According to DFT-PBEsol, La2CoRh2Ni (#12) has a volume per atom of 17 A^3/atom. At the optPBE-vdW level, TaNbP2 (#25) ((010) in-plane biaxial strain of -1.5%) shows a volume per atom of 16 A^3/atom. At the DFT (LDA) level, CaMgSe2 (#166) shows a volume per atom of 22 A^3/atom. According to DFT-PBEsol, Ru2Ag (#187) has a volume per atom of 14 A^3/atom. At the r2SCAN+D3(BJ) level, SrH2Se2 (C2/m) shows a volume per atom of 24 A^3/atom. At the MS-PBEl level, Cs3AgAuI (#139) shows a volume per atom of 50 A^3/atom. At the DFT-r2SCAN level, Li5CuO2Te (#123) shows a volume per atom of 14 A^3/atom. At the DFT-PBEsol level, CaZrB4 (#191) shows a volume per atom of 11 A^3/atom. According to SevenNet-0 (machine-learned potential), BeCd3SeTe3 (#160) has a volume per atom of 31 A^3/atom. According to DFT-PBEsol, Pb2Zn3Se4Te (#160) has a volume per atom of 28 A^3/atom. At the PET-OMat-S (machine-learned potential) level, CoRh3As4 (Pm) shows a volume per atom of 15 A^3/atom. At the r2SCAN+D3(BJ) level, CaLi2S2 (#164) shows a volume per atom of 18 A^3/atom. At the WC level, chromium nitride (#187) shows a volume per atom of 8 A^3/atom. When CrN (Fm-3m) is measured, the volume is 8.92 Å³/atom (diffraction). At the rVV10 level, Sn4S3Se3Te2 (#156) shows a volume per atom of 27 A^3/atom. According to DFT-HSE06, TaRh2 (#65) ((001) in-plane biaxial strain of -1.6%) has a volume per atom of 14 A^3/atom. According to optB88-vdW, palladium (#166) has a volume per atom of 15 A^3/atom. Experiment gives Pd (Fm-3m) a volume of 14.75 Å³/atom (diffraction). According to DFT-r2SCAN, MgPb2S2Se (#139) (external pressure of 2 GPa) has a volume per atom of 24 A^3/atom. According to SevenNet-0 (machine-learned potential), InB4Sb5 (#44) has a volume per atom of 21 A^3/atom. At the DFT-r2SCAN level, Y2CuGa (#225) shows a volume per atom of 22 A^3/atom. According to DFT-PBEsol, LiCd2InTe4 (I-42m) has a volume per atom of 33 A^3/atom. According to DFT (LDA), Si5C (#44) (external pressure of 3 GPa) has a volume per atom of 16 A^3/atom. According to PET-OMat-S+D3(BJ) (machine-learned potential), 2H-ScCuO2 (#194) (external pressure of 5 GPa) has a volume per atom of 12 A^3/atom. In the lab, ScCuO2 (P63/mmc) at ambient pressure shows a volume of 12.78 Å³/atom (11 K, diffraction). At the DFT-PBEsol level, NbNi3Si4 (#146) shows a volume per atom of 12 A^3/atom. At the r2SCAN+D3(BJ)-ATM level, HfTiSi2O8 (C222) shows a volume per atom of 11 A^3/atom. At the MACE-MPA-0+D3(BJ) (machine-learned potential) level, MgZnGeO4 (#36) shows a volume per atom of 10 A^3/atom. At the DFT-PBEsol level, HfPt2Cu (#139) shows a volume per atom of 15 A^3/atom. At the PET-OMAD-S (machine-learned potential) level, Ti2Ag2InGa (#187) shows a volume per atom of 17 A^3/atom. According to DFT-HSE06, GeSnSSe (R-3m) has a volume per atom of 23 A^3/atom. According to DFT-PBEsol, PbCdSn2S4 (#10) has a volume per atom of 23 A^3/atom. According to DFT-HSE06, YNbP2 (#166) has a volume per atom of 19 A^3/atom. At the PET-OMat-S (machine-learned potential) level, Cs2Na3LiBiAs (#6) shows a volume per atom of 37 A^3/atom. At the DFT (LDA) level, barium disulfide (#140) shows a volume per atom of 26 A^3/atom. Experiment gives BaS2 (C2/c) a volume of 29.04 Å³/atom (diffraction).